First-principles data

r2SCAN predicts that monoclinic ZrTiVCrGe2 [P2_1/m, #11] has a formation enthalpy of -0.57 eV atom⁻¹.

r2SCAN+U+rVV10 predicts that tetragonal Mn(NH2)2 [P4_2/nmc, #137] has an atomic volume of 8.8 Å^3/atom. In the lab, Mn(NH2)2 (I41/acd) shows a volume of 9.42 Å³/atom (diffraction).

r2SCAN gives hexagonal scandium zirconium iron germanide (ScZrFe3Ge) [P6_3mc, #186] a maximum magnetic moment on an individual atom of 2.42 Bohr magnetons, a μ_0M_s of 0.00 T, a spin polarization ratio at the Fermi energy (absolute value) of 0.00 % and an energy by which FM order is favored over the best competing order of -16 meV per magnetic atom.

r2SCAN+DMFT at 600 K with a fixed double counting predicts that rhombohedral cobalt rhodium hydride (Co12Rh13H7) [R-3m, #166] (double counting: fixed, bands: r2scan, kelvin: 600) has a spectral weight on magnetic ions normalised to the total at the poorer edge of the DMFT energy gap, assigned 0 if there is no gap or a broad band sets it of 0.00 %.

r2SCAN+rVV10 gives Ag3PtSbTe4 [P-3m1] an atomic volume of 25.3 Å^3/atom.

the RPA on the volume (on r2SCAN's orbitals) predicts that TbH3 [Pm-3n] has a V_RPA of 8.60 Å^3/atom.

r2SCAN+DMFT at 600 K with a fixed double counting predicts that Ti3Nb2Mn7 [P-3m1] (double counting: fixed, bands: r2scan, kelvin: 600) has a spectral weight on magnetic ions normalised to the total at the poorer edge of the DMFT energy gap, assigned 0 if there is no gap or a broad band sets it of 0.00 %.

r2SCAN+rVV10 predicts that orthorhombic silver ruthenium sulfide (AgRuS3) [Pnma, #62] has a net magnetic moment μ of 0.00 μB per atom.

r2SCAN gives Mn2Ni2GeSb [I-42d] an elastic shear modulus of 53 GPa and a Young's modulus of elasticity of 137 GPa.

PBEsol+DMFT at 600 K with a fixed double counting gives TiNb3S6 [P6322] (double counting: fixed, bands: pbesol, kelvin: 600) a spectral weight on magnetic ions normalised to the total at the poorer edge of the DMFT energy gap, assigned 0 if there is no gap or a broad band sets it of 0.00 %.

PET-MAD, harmonic, on a structure that the potential relaxed and DFT didn't gives monoclinic zinc zirconium oxide (Zn2ZrO4) [Pc, #7] a lowest zone-center optical phonon frequency (MLIP, imaginary shown as negative) of 43 1/cm, a MLIP highest zone-center phonon frequency without the non-analytical correction of 760 1/cm, a lowest phonon frequency at cell-doubling wavevectors from a machine-learning potential (negative if imaginary) of 20 1/cm, a MLIP minimum phonon frequency ω_min (negative if imaginary, otherwise 0) of 0 1/cm, a MLIP maximum phonon frequency of 760 1/cm and an average vibrational frequency calculated with a machine-learned force field of 342 1/cm.

r2SCAN predicts that SrRu2SiBi2 [P4/nmm] has a mass per unit volume of 9.12 g/cm3, an energy relative to the most stable decomposition products of 156 meV atom⁻¹, an E_coh per atom of 4.35 eV atom⁻¹ and an electronic DOS g(E_F) of 0.63 per eV per atom.